Computed values

Calculations on CuPt-ordered In$_{0.5}$Ga$_{0.5}$As with PET-OMat-S+D3(BJ) (machine-learned potential) yield a formation enthalpy of -0.20 eV atom⁻¹.
Calculations on SnPb3Ge2Si2 (space group Fmm2) with PET-OMAD-S (machine-learned potential) (remark: doubtful: it relaxed to a cell whose proportions differ from the given one's by over 8%) yield a formation enthalpy of 0.26 eV atom⁻¹.
Calculations on AlBeGaO$_{4}$ (space group P2$_{1}$/m) with MACE-MPA-0 (machine-learned potential) yield a formation enthalpy of -2.65 eV atom⁻¹.
With PET-OMat-S (machine-learned potential), we obtain for IrNiGeSi (space group Pmc21) a formation enthalpy of -0.45 eV atom⁻¹.
Calculations on a freestanding sheet of PtS$_{2}$SeTeTi with PBEsol yield a formation enthalpy of -0.73 eV atom⁻¹.
Calculations on Zr3Cu3AuPb2 (space group P-62m) with optB88-vdW yield a formation enthalpy of -0.12 eV atom⁻¹.
With LDA, we obtain for Ga2Al2GeO8 (space group C2/m) (remark: doubtful: it includes the strain energy of another functional's geometry) a formation enthalpy of -2.64 eV atom⁻¹.
With SevenNet-0 (machine-learned potential), we obtain for OP$_{2}$Si$_{2}$ (space group Cmc2$_{1}$) a formation enthalpy of -0.76 eV atom⁻¹.
Calculations on CuPtSn$_{2}$ (space group Pnnm) with PET-OMat-S (machine-learned potential) yield a formation enthalpy of -0.34 eV atom⁻¹.
With PET-OMAD-S (machine-learned potential), we obtain for Mo$_{2}$NbTi (space group Imm2) a formation enthalpy of -0.13 eV atom⁻¹.
Calculations on wolframite-type scandium orthotantalate with PBEsol (remark: doubtful: it includes the strain energy of another functional's geometry) yield a formation enthalpy of -3.28 eV atom⁻¹.
When PtSi (Pnma) is measured, the formation enthalpy is -120 kJ/mol, or -0.62 eV/atom (298.15 K). With PET-OMat-S (machine-learned potential), we obtain for orthorhombic PtSi (space group Pnma) a formation enthalpy of -0.67 eV atom⁻¹.
Calculations on K5Sr2Sb3 (space group I4/mmm) with PBEsol yield a formation enthalpy of -0.61 eV atom⁻¹.
With PBE, we obtain for BaGa$_{2}$Zn$_{2}$ (space group P4/nmm) a formation enthalpy of -0.33 eV atom⁻¹.
Calculations on Hg$_{3}$In (space group Pmmn) with PET-OMAD-S (machine-learned potential) yield a formation enthalpy of -0.02 eV atom⁻¹.
With PBEsol, we obtain for PdSe2 (space group Pa-3) a formation enthalpy of -0.29 eV atom⁻¹.
Calculations on AuCuSn2 (space group P-3m1) with PET-OMat-S (machine-learned potential) yield a formation enthalpy of -0.13 eV atom⁻¹.
Calculations on Al$_{2}$GaO$_{6}$Sc (space group R3) with RPBE (remark: doubtful: it includes the strain energy of another functional's geometry) yield a formation enthalpy of -2.59 eV atom⁻¹.
With PBE, we obtain for Ge$_{6}$NbTa$_{2}$ (space group C222) a formation enthalpy of -0.26 eV atom⁻¹.
With optB88-vdW, we obtain for LiTa2S4 (space group P-3m1) (remark: doubtful: it includes the strain energy of another functional's geometry) a formation enthalpy of -1.40 eV atom⁻¹.
Calculations on Co$_{2}$NiSi$_{2}$V (space group P2$_{1}$/m) with PBE (remark: doubtful: it includes the strain energy of another functional's geometry) yield a formation enthalpy of -0.48 eV atom⁻¹.
Calculations on ordered Sn$_{0.25}$Si$_{0.75}$O$_{2}$ (space group C2/m) with PBE yield a formation enthalpy of -2.24 eV atom⁻¹.
Calculations on a freestanding sheet of ordered In$_{0.375}$Ga$_{0.625}$Se (space group Cm) (1-layer) with PET-OMAD-S+D3(BJ) (machine-learned potential) yield a formation enthalpy of -0.37 eV atom⁻¹.
With MACE-MPA-0 (machine-learned potential), we obtain for Sr3LaSi8 (space group C222) a formation enthalpy of -0.43 eV atom⁻¹.
With LDA, we obtain for MoSi$_{6}$W$_{2}$ (space group C222) (remark: doubtful: it includes the strain energy of another functional's geometry) a formation enthalpy of -0.41 eV atom⁻¹.
Calculations on orthorhombic ZnGeN2 (space group Pna21) with LDA (remark: doubtful: it includes the strain energy of another functional's geometry) yield a formation enthalpy of -0.64 eV atom⁻¹.
With LDA, we obtain for a freestanding sheet of Sc$_{2}$SeTe$_{2}$ (space group R$\bar{3}$m) (1-layer) (remark: doubtful: it includes the strain energy of another functional's geometry) a formation enthalpy of -1.35 eV atom⁻¹.
With LAK, we obtain for a sheet of GeSb2Se4 (space group R3m) (1 layer) (remark: doubtful: it includes the strain energy of another functional's geometry) a formation enthalpy of -0.10 eV atom⁻¹.
Measurements on Bi2GeTe4 (R-3m) find a formation enthalpy of -114 kJ/mol. With rVV10, we obtain for Bi$_{2}$GeTe$_{4}$ (space group R3m) a formation enthalpy of -0.18 eV atom⁻¹.
Calculations on RuPdGeSi (space group P21) with LDA (remark: doubtful: it includes the strain energy of another functional's geometry) yield a formation enthalpy of -0.48 eV atom⁻¹.
With PBE+D3, we obtain for Li2BaSrB6S12 (space group P1) a formation enthalpy of -1.02 eV atom⁻¹.
With PBEsol, we obtain for ordered In$_{0.25}$Ga$_{0.25}$Al$_{0.5}$Sb (space group Pm) a formation enthalpy of -0.08 eV atom⁻¹.